DFT results

We ran rVV10 on C18H10Cl2O2S2 (space group P-1) (at 1 GPa) and found that its volume is 10.4 Å³ per atom. Experimentally, C18H10Cl2O2S2 (P-1) at ambient pressure has a volume of 11.20 Å³/atom (130 K, diffraction).

When ordered Cs0.5Na0.5BiTi2O6 (space group Amm2) (-1.5% biaxial strain in the (001) plane) is calculated with MACE-MPA-0 (machine-learned potential), the volume is 14.5 Å³ per atom.

When C12H8N2Te4 (space group P-1) (-1% biaxial strain in the (001) plane) is calculated with HSE06+D3(BJ), the volume is 12.3 Å³ per atom.

When Be2Zn5S7 (space group R3m) is calculated with DFT (PBEsol), the volume is 17.8 Å³ per atom.